First-principles data

formula, symmetry, method, formation energy per atom [eV/atom], experiment
BiMgAsTe4, P21/m, r2SCAN+rVV10, -0.36, -
Zn₃BeTe₄, "I4̄2m, No. 121", DFT-HSE06, -0.58, -
ThCo, Cmcm, r2SCAN+rVV10, -0.17, -
γ-MgH2, Pbcn, DFT-r2SCAN, -0.26, MgH2 (P42/mnm): formation enthalpy = -75.3 kJ/mol (298.15 K)
NpGa₂Ge, "P4/mmm, No. 123", DFT-r2SCAN, -0.43, -
BaSc₂Cu₇, "R3̄m, No. 166", DFT-r2SCAN, -0.08, -
δ-Ni₂Si, -, DFT-r2SCAN, -0.53, "formation enthalpy = -34.1 kcal/mol (orthorhombic, 298 K)"
LaTa₆Ru₃, "P4/mmm, No. 123", DFT-r2SCAN, -0.24, -
PbZrSi₂O₈, "C2/m, No. 12", r2SCAN+rVV10, -2.71, -
Rb₆PtTe, "Amm2, No. 38", rev-vdW-DF2, -0.33, -
LiMgPd, "P4mm, No. 99", DFT-r2SCAN, -0.45, -
Cs₂Zn₅O₆, "F222, No. 22", r2SCAN+rVV10, -1.47, -
AcPt2Ge, Cmcm, DFT-r2SCAN, -1.07, -
demicheleite-(I) (BiSI), -, r2SCAN+rVV10, -0.50, "formation enthalpy = -120 kJ/mol, or -0.42 eV per atom (at 298 K, by electromotive force measurements)"
ZrSiTe, "I4/mmm, No. 139", DFT-r2SCAN, -0.83, -
BaGeH, "Cmcm, No. 63", r2SCAN+rVV10, -0.60, -